GeS (germanium monosulfide) [P21/m] was studied in r2SCAN, where its r2SCAN high-frequency relative permittivity equals 11.90. When GeS (Pnma) is measured, the electronic permittivity is 14.8 (along c). ZnSc3InGa4TiO15 [C2] was studied in r2SCAN, where its r2SCAN high-frequency relative permittivity equals 4.02.